Computed values

## YAl3N4 (Pm-3m)
GW (G0W0 from PBE) results
calculated direct band gap: 2.567 eV

## BaSr2O3 (P-3m1), [0001] axis strained uniaxially by -1%
GW (G0W0 from PBE) results
calculated direct band gap: 4.193 eV

## LuYTa2O8 (C2), lattice fixed to that of LaYTa2O8
PBEsol results
calculated direct band gap: 4.128 eV

## InGaSe2 (R3m), +1.5% uniaxial strain along [1-100]
PBE0@PBE results
remark: doubtful: a single step from semilocal orbitals may not be sound here
calculated direct band gap: 1.389 eV

## Mg2CdZn5O8 (Cm), ε_biax = +1% in the (001) plane
HSE06@PBE results
calculated direct band gap: 2.489 eV

## ZrO2 (Pca21), -1.5% uniaxial strain along [010]
LDA results
calculated direct band gap: 3.829 eV
measured: unstrained ZrO2 (monoclinic, P21/c): smallest direct gap 5.3 eV (electron energy loss spectroscopy)

## HfSi2O6 (C2)
r2SCANh results
calculated direct band gap: 6.831 eV

## RbNbSe3 (Amm2)
HSEsol results
calculated direct band gap: 1.297 eV